DFT results

chalcopyrite magnesium germanium diarsenide / DFT-PBEsol / ΔE$_{f}$ -0.23 eV/atom
CaCoAuSiGe (space group P-4m2), 2 + 2 superlattice / DFT-PBEsol / ΔE$_{f}$ -0.45 eV/atom
La$_{4}$GePTe$_{2}$ (space group Cmmm) / DFT (r2SCAN) / ΔE$_{f}$ -1.61 eV/atom
AuCsSe$_{2}$ (space group P4/mbm) / DFT-PBEsol / ΔE$_{f}$ -0.60 eV/atom
Ga$_{2}$Se$_{2}$Te (space group I4$_{1}$md) / AM05 (remark: doubtful: it includes the strain energy of another functional's geometry) / ΔE$_{f}$ -0.50 eV/atom
PbLiNaGeBr$_{3}$Cl$_{3}$ (space group R3), (1+1) SL / DFT-PBEsol / ΔE$_{f}$ -1.27 eV/atom
Cu$_{6}$PtNiIrCo (space group P1), (2+2) SL / DFT-PBEsol / ΔE$_{f}$ 0.01 eV/atom
Ba4Pt2CuAu (space group R3m), 2 + 2 superlattice / DFT-PBEsol / ΔE$_{f}$ -0.49 eV/atom
VTaSi$_{4}$ (space group P4/nmm), (2+2) SL / MACE-MPA-0 (machine-learned potential) / ΔE$_{f}$ -0.41 eV/atom
InSc$_{3}$Se$_{3}$S$_{3}$ (space group R3), (1+1) SL / DFT-PBEsol / ΔE$_{f}$ -1.45 eV/atom
Cu6TiIn (space group Pmm2), 1 + 1 superlattice / DFT (r2SCAN) / ΔE$_{f}$ -0.01 eV/atom
ZrNbVMn (space group P4/mmm), 1 + 1 superlattice / BEEF-vdW / ΔE$_{f}$ 0.04 eV/atom
Al$_{2}$ZnV (space group I$\bar{4}$m2) / DFT-PBEsol / ΔE$_{f}$ -0.18 eV/atom
Hg$_{2}$Cd$_{2}$Mg$_{2}$S$_{4}$TeSe (space group Cm), (2+2) SL / PET-OMat-S (machine-learned potential) / ΔE$_{f}$ -0.65 eV/atom
IrRuTi$_{2}$ (space group Fm$\bar{3}$m) / DFT (r2SCAN) / ΔE$_{f}$ -0.87 eV/atom
MnCdSe2 (space group P-3m1), 3 + 3 superlattice / DFT (r2SCAN) (remark: not the ground state) / ΔE$_{f}$ -0.72 eV/atom
Ni$_{2}$Nb (space group Immm) / DFT-PBEsol / ΔE$_{f}$ -0.26 eV/atom
CoIrMo$_{2}$ (space group I4/mmm) / DFT-PBEsol / ΔE$_{f}$ -0.15 eV/atom
SnRh$_{2}$SiS$_{2}$ (space group P2$_{1}$), (2+2) SL / DFT (r2SCAN) / ΔE$_{f}$ -0.56 eV/atom
In$_{3}$OsHf$_{2}$ (space group P6$_{3}$/mmc) / optB88-vdW (remark: doubtful: it includes the strain energy of another functional's geometry) / ΔE$_{f}$ 0.09 eV/atom
delafossite silver aluminium oxide (space group R$\bar{3}$m) / r2SCAN+D3(BJ) / ΔE$_{f}$ -2.21 eV/atom
ordered Pd$_{2}$Te$_{0.5}$S$_{0.5}$ (space group P$\bar{6}$m2), (1+1) SL / optPBE-vdW / ΔE$_{f}$ -0.14 eV/atom
Cu$_{4}$Mg$_{2}$CaSr (space group P4/mmm), (2+2) SL / DFT-PBEsol / ΔE$_{f}$ 0.02 eV/atom
orthorhombic iridium monosilicide / DFT (r2SCAN) / ΔE$_{f}$ -0.73 eV/atom [experimental value: formation enthalpy = -127.6 kJ/mol (powder, high-temperature mixing calorimetry)]
Al$_{4}$PdNiMn$_{2}$ (space group Pmmm), (2+2) SL / MACE-MPA-0 (machine-learned potential) / ΔE$_{f}$ -0.53 eV/atom
CdMgGe$_{2}$P$_{4}$ (space group R3m), (2+2) SL / DFT (r2SCAN) / ΔE$_{f}$ -0.12 eV/atom
Lu$_{2}$BaO$_{2}$ (space group I4/mmm) / BLYP (remark: doubtful: it includes the strain energy of another functional's geometry) / ΔE$_{f}$ -2.39 eV/atom
PtCoRuV (space group Pmmm) / MACE-MPA-0 (machine-learned potential) / ΔE$_{f}$ -0.29 eV/atom
IrSi$_{2}$ (space group C2/m) / DFT (r2SCAN) / ΔE$_{f}$ -0.50 eV/atom
Zr2WGe2 (space group P4/mbm) / PET-MAD-S 1.6 (machine-learned potential) / ΔE$_{f}$ -0.63 eV/atom
NbSeSH (space group R3m), (2+2) SL / r2SCAN+D3(BJ) / ΔE$_{f}$ -0.96 eV/atom
W2IrPt (space group Pmm2), 1 + 1 superlattice / DFT (LDA) (remark: doubtful: it includes the strain energy of another functional's geometry) / ΔE$_{f}$ -0.29 eV/atom